Calculated properties

- elpasolite ScKRb₂F₆: WC (remark: doubtful) harmonic average of the effective mass of holes over crystal directions 5.749 m_0
- HfZrNb2Se8, sheet: DFT-PBEsol mean nearest-neighbour distance 2.603 Å, thickness between the outermost atoms 3.341 Å, a 3.555 Å, cell parameter along the b axis 12.37 Å, average Nb-site bond length (6 nearest neighbors) 2.603 Å
- wurtzite indium nitride: SevenNet-0+D3(BJ) (machine-learned potential) C44 41.96 GPa, isotropic Poisson ratio (VRH) 0.326, calculated Vickers hardness (empirical relation) 7.109 GPa, speed of sound (longitudinal, polycrystalline) 5.174 km/s, v_t (polycrystal) 2.630 km/s, Debye temperature from elastic constants 350.4 K; vs measured: Vickers hardness 11.2 GPa, Debye temperature 660 K (298 K); InN (P63mc): C44 55 GPa (film, grazing-incidence inelastic x-ray scattering)
- trigonal AuInSb₂ (P3m1): PW91 calculated energy gap 0.00 eV
- tetragonal GaIn₂PSb₂ (I-4m2), uniaxial strain ∥ [001]: +2%, transverse dimensions constant: DFT-PBEsol frequency of the lowest Γ-point optical mode (negative values denote imaginary frequencies) 44.24 1/cm
- monoclinic Ga₆TaNb (C2/m): DFT-r2SCAN (remark: doubtful: it includes the strain energy of another functional's geometry) E_form -0.30 eV per atom
- trigonal SnZrHfSe₆ (P3m1): DFT (LDA) atomic volume 24.2 A^3/atom
- tetragonal Ag₂BaSe₂ (I4/mmm), (001) biaxial strain, ε = -1%: HSE06@PBE calculated energy gap 1.56 eV